[DFT-PBEsol] CdZn4SSe4 (I-4m2): frequency of the lowest Γ-point optical mode (negative values denote imaginary frequencies) = 40.55 cm^-1
[PBEsol+D3] MgCdZnO3 (P3m1, no. 156): bulk modulus = 118 GPa
[BEEF-vdW] Sc3FeO (Pm-3m, no. 221): frequency of the lowest Γ-point optical mode (negative values denote imaginary frequencies) = 112.9 cm^-1
[DFT-HSE06] TaVMo2 (C2/m, no. 12): ΔHf = -0.08 eV atom⁻¹
[DD-PBE0] ScHBrI (P63mc, no. 186): theoretical minimum direct band gap = 3.701 eV
[DFT-PBEsol] V3W5 (Im-3m, no. 229), +1.5% biaxial strain in the (110) plane, other dimensions held: N(E) within ~0.2 eV of EF = 0.572 states/eV per atom, energy difference ΔE with respect to the unstrained lattice = 12.57 meV atom⁻¹, mean in-plane stress σ∥ (positive = tensile) = 8.858 GPa
[AM05] AgMgRhH6 (F-43m, no. 216): C44 = 19.72 GPa, Poisson's ratio (Hill) = 0.379, polycrystalline P-wave velocity = 4.397 km/s, transverse sound velocity vt of the polycrystalline aggregate = 1.941 km/s, Debye temperature ΘD from the average sound velocity = 322.5 K
[AFQMC] orthorhombic silicon(IV) sulfide: cohesion energy = 4.372 eV atom⁻¹ [observed: cohesive energy = 4.21 eV per atom (heats of formation)]
[MN15] GaAl3N4 (R-3m, no. 166), -3% biaxial strain in the (0001) plane: theoretical minimum direct band gap = 7.938 eV [observed: Al0.75Ga0.25N (alloy, wurtzite, P63mc): band gap = 5.25 eV (film, 300 K, deep-UV photoluminescence)]
[DFT-PBEsol] BaLaScHfO6 (R3, no. 146): hole effective mass (harmonic mean over directions) = 2.029 m₀, Voigt–Reuss–Hill shear modulus = 47.16 GPa, VRH Young's modulus = 125.6 GPa, C11 = 215.0 GPa, C12 = 109.3 GPa, C13 = 80.81 GPa
[DFT-r2SCAN] Mg4AuCu (I422, no. 97): e-ph resistivity at 300 K (I ∥ ab) = 5.502 micro-ohm cm, ρc (phonon-limited, 300 K) = 6.964 micro-ohm cm, dimensionless electron–phonon coupling λel-ph = 0.261, electronic mean free path ℓ at 300 K = 20.19 nm
[MACE-MPA-0 (machine-learned potential)] ZrNiCuAl (F-43m, no. 216), +1.5% biaxial strain in the (001) plane: frequency of the lowest Γ-point optical mode (negative values denote imaginary frequencies) = 116.4 cm^-1
[DFT-r2SCAN] MgHfN2 (R-3m, no. 166): D_calc = 8.616 g/cm3, average nearest-neighbour interatomic distance = 2.213 angstrom, unit-cell edge length a = 3.173 angstrom, unit cell dimension c = 15.31 angstrom, mean bond length between the Hf site and its 6 nearest neighbours = 2.194 angstrom
[PET-OMat-S (machine-learned potential)] wurtzite beryllium selenide (P63mc, no. 186), -1.5% biaxial strain in the (11-20) plane: energy difference ΔE with respect to the unstrained lattice = 4.366 meV atom⁻¹, mean in-plane stress σ∥ (positive = tensile) = -2.678 GPa
[DFT-PBEsol] AgBi3Se6 (P-1, no. 2): frequency of the lowest Γ-point optical mode (negative values denote imaginary frequencies) = 16.99 cm^-1
[vdW-DF] Pd5In7 (I4mm, no. 107): N(E) within ~0.4 eV of EF = 0.367 states/eV per atom